Calculated properties

Formula; Symmetry; System; Theory; Remark; Highest phonon wavenumber at q = 0 (without LO–TO splitting) [cm⁻¹]; experimental value
SnSi3; R3m; +3% uniaxial strain along [0001]; CHGNet 0.3.0 (machine-learned potential); without LO-TO splitting; 298; -
FeCoP; Amm2; -; MACE-MPA-0 (machine-learned potential); without LO-TO splitting; 402; -
tetragonal BaTiO3; -; -; GGA-PBEsol; without LO-TO splitting; 520; highest zone-centre phonon 519 cm⁻¹ (polycrystal, Raman)
AuCuSn2; P-3m1; -; PET-OMat-S (machine-learned potential); without LO-TO splitting; 227; -
1T-NbSe2; P-3m1; -0.5% biaxial strain in the (0001) plane; PBE+D3(BJ); without LO-TO splitting; 313; -
Sr2ZnN2; I4/mmm; -1% biaxial strain in the (100) plane; GGA-PBEsol; without LO-TO splitting; 677; -
TiIrSi4; Amm2; -; SevenNet-l3i5 (machine-learned potential); without LO-TO splitting; 400; -
ZrSnSe4; Imma; -; MACE-MPA-0 (machine-learned potential); without LO-TO splitting; 193; -
ZnHgSTe; R3m; with the lattice vectors of CdHgSTe; DFT-LDA; without LO-TO splitting; 270; -
MnLi2Sn; Fm-3m; -; PET-OMat-S (machine-learned potential); without LO-TO splitting; 359; -
CSi3; P3m1; +0.5% [0001] uniaxial strain; Tersoff (force field); without LO-TO splitting; 851; -
HfZrSi2O8; I-4m2; at 3 GPa; GGA-PBEsol; without LO-TO splitting; 1018; HfZrSi2O8 (alloy, I41/amd) at ambient pressure: highest zone-centre phonon 1014 cm⁻¹ (Raman spectroscopy)